Simulation summary

[r²SCAN] CuVO3 in C2/c: formation energy = -1.89 eV/atom
[HSE06 with spin-orbit coupling where it matters, over all directions] dolomite-type MgSn(BO3)2: electron effective mass = 0.70 m_e
[r2SCAN+U] NiSeO4 in Cmcm: bulk modulus = 83 GPa
[LDA] Fe3Al2Si3 in P-1, compare: elements: volume in LDA = 11.65 Å³ per atom, formation energy in LDA = -0.571 eV per atom [observed: volume 12.54 Å³/atom (293 K, diffraction)]
[DD-r2SCANH with spin-orbit coupling] Sr2SiS4 in P21/m: excess of the least direct gap over the band gap by DD-r2SCANH = 0.19 eV
[r²SCAN] Fe9Co7 in Pm-3m, interstitial N: binding energy of one added N atom = -1.32 eV, volume that one added N atom takes up = 9.1 Å³, change of the cell's net moment with one N atom added = -0.50 μB
[r²SCAN] (111)-oriented HoMgNi surface in Cmcm, ISPIN = 1: surface energy = 1.12 J/m2
[r²SCAN] Ca2Pt3Si in R-3m: magnetic moment = 0.00 μB/atom
[r²SCAN] Y2CuIn8 in P4/mmm, (112) surface: surface energy = 0.68 J/m2
[r²SCAN] (101)-oriented TaNi2Al5 surface in I4/mmm, ISPIN = 1: surface energy = 1.80 J/m2
[r²SCAN] (310)-oriented CaCu4Sn2 surface in I4/mcm (remark: on (310), with the saddle 0.90 eV below the gas): barrier to splitting gaseous CO2 in r2SCAN = 0.00 eV
[r²SCAN] SrZn11 in I4_1/amd: formation energy = -0.21 eV/atom